Crystal	Symmetry	Method	Calculated E_gap [eV]	experimental value
CuInO3SeSr2	P4/nmm	GW (G0W0@r²SCAN)	1.5	band gap 1.88 eV (powder, diffuse reflectance)